Calculated properties

formula & space group & case & functional & remark & result & lab value \\
\hline
CuZn$_{5}$O$_{6}$ & #156 & - & SevenNet-0 (machine-learned potential) & without LO-TO splitting & highest phonon wavenumber at q = 0 (without LO–TO splitting) 516 cm^-1 & - \\
Pb2ZrHfO6 & P4/mmm & - & DFT-PBEsol & doubtful & m$_{e}$* 0.26 m0 & - \\
In$_{2}$GaAlO$_{6}$ & #146 & ε$_{biax}$ = -1.6% in the (0001) plane & DFT-PBE & doubtful & directionally averaged hole effective mass (harmonic mean) 2.063 m0 & - \\
Hf$_{2}$Si$_{3}$C$_{5}$ & #160 & - & PET-MAD-S 1.6 (machine-learned potential) & - & C$_{44}$ 36.39 GPa; Poisson's ratio (Hill) 0.311; polycrystalline longitudinal sound velocity 6.409 km/s; polycrystalline transverse sound velocity 3.353 km/s; Debye temperature from elastic constants 480.9 K & - \\
Co$_{2}$AlNi & #47 & - & PET-OMat-S (machine-learned potential) & without LO-TO splitting & highest phonon wavenumber at q = 0 (without LO–TO splitting) 322 cm^-1 & - \\
LaLuAl2O6 & Pm & - & DFT-PBE & - & m$_{e}$* 0.53 m0 & - \\
ordered InP$_{0.4}$Sb$_{0.6}$ & #160 & ε$_{biax}$ = -0.75% in the (11$\bar{2}$0) plane & PET-MAD-S 1.6+D3(BJ) (machine-learned potential) & - & E(ε) − E(0) 1.029 meV/atom; ⟨σ$_{∥}$⟩ (tension positive) -0.727 GPa & - \\
rhombohedral Sb & R-3m & +1% biaxial strain in the (0001) plane & DFT-PBE & - & softest optical mode frequency at q = 0 (negative if unstable) 97.90 cm^-1 & - \\
Ge$_{4}$S$_{2}$SeTe & #12 & - & DFT-PBEsol & - & calculated E$_{gap}$ 0.00 eV & - \\
MoNbN2 & P4/mmm & - & DFT-PBE & - & N(E) within ~0.2 eV of E$_{F}$ 0.591 states/eV per atom & - \\
BiGaO3 & P63/mmc & - & vdW-DF2 & - & Debye temperature from elastic constants 307.1 K & - \\
WN & P63mc & - & PET-OMAD-S (machine-learned potential) & - & mean atomic volume 11.5 Å³ per atom & WN (P-6m2): volume 10.23 Å³/atom (diffraction) \\
Fe$_{3}$Ni$_{2}$ & #69 & - & LDA (VWN) & - & net magnetic moment μ 1.57 μ_B/atom & Fe0.6Ni0.4 (alloy, Fm-3m): saturation moment per atom 1.82 μB \\
ordered Mg$_{0.5}$Cd$_{0.5}$Cl$_{2}$ & - & sheet, uniaxial ΔL/L$_{0}$ = -1% along the in-plane direction orthogonal to a shortest lattice vector & PBE+D3(BJ) & - & E$_{vac}$ − E$_{CBM}$ 3.45 eV & - \\
Hf$_{3}$Si$_{3}$N$_{8}$ & #166 & - & PET-MAD-S 1.6 (machine-learned potential) & - & formation enthalpy -1.27 eV/atom & - \\
NiSi2 & Fm-3m & at 4 GPa & GFN1-xTB (tight binding) & - & mean atomic volume 14.4 Å³ per atom & NiSi2 (Fm-3m) at ambient pressure: volume 13.17 Å³/atom (diffraction) \\
Li2GeCrS6 & R3 & - & PET-OMat-S (machine-learned potential) & without LO-TO splitting & highest phonon wavenumber at q = 0 (without LO–TO splitting) 356 cm^-1 & - \\
6H-SiC & #186 & input structure: variant 2 in space group P63mc & r²SCAN+D3(BJ) & - & mean atomic volume 10.2 Å³ per atom & volume 10.36 Å³/atom (6-layer polytype, diffraction) \\
HfZrTa$_{2}$O$_{8}$ & #6 & [100] axis strained uniaxially by -4.5% & DFT-PBEsol & - & mean atomic volume 10.7 Å³ per atom & - \\
Sr$_{2}$TiFeO$_{6}$ & #225 & [110] axis strained uniaxially by +1.5% & SCAN & doubtful: the run may have ended in a false, metastable or unconverged electronic or spin state & N(E) within ~0.2 eV of E$_{F}$ 0.309 states/eV per atom; spin polarization near the Fermi level -100 %; maximum spin magnetic moment on a single atom 1.614 Bohr magnetons & - \\
SnO & #225 & - & r²SCAN+rVV10 & - & mean atomic volume 16.2 Å³ per atom & SnO (P4/nmm): volume 18.13 Å³/atom (296 K, diffraction) \\
LiBiZr$_{2}$Se$_{6}$ & #25 & at 1.5 GPa & DFT-PBEsol & - & distance from Bi to its farthest first-shell neighbor 2.882 angstrom; relative volume variation -3.228 % & - \\
WCrP2Cl2 & P-6m2 & at 1.5 GPa & rev-vdW-DF2 & - & unit-cell parameter a 2.950 angstrom; c-axis length 12.65 angstrom; mass per unit volume 6.421 g/cm^3; mean nearest-neighbour (NN) spacing 2.436 angstrom; minimum first-shell distance around Cl 2.521 angstrom; distance from Cl to its farthest first-shell neighbor 2.521 angstrom & - \\
ordered Ta$_{0.5}$Nb$_{0.5}$Cr$_{2}$ & #216 & ε$_{biax}$ = +1% in the (001) plane & DFT-PBEsol & - & mass per unit volume 9.846 g/cm^3; mean nearest-neighbour (NN) spacing 2.555 angstrom; minimum first-shell distance around Nb 2.820 angstrom; distance from Nb to its farthest first-shell neighbor 2.978 angstrom; strain along the (001) plane normal -1.258 % & - \\